Calculated properties

When Co3VAlO6 (space group Cm) is calculated with r²SCAN, the max. atomic spin moment m_s is 2.560 μB.
We ran PBE+U on Sr4Cr6SO16 (space group C2, #5) and found that its max. atomic spin moment m_s is 2.870 μB.
When MnCl3 (manganese(III) chloride) (space group R3, #146) is calculated with LDA, the max. atomic spin moment m_s is 4.052 μB.
When MnTe (manganese telluride) (space group P63/mmc, #194) is calculated with r²SCAN (remark: doubtful: the result may owe much to the strain of another method's geometry), the max. atomic spin moment m_s is 4.107 μB. In the lab, it shows an ordered moment of 4.62 μB (for Mn, at 2 K, by neutron diffraction, on a single crystal).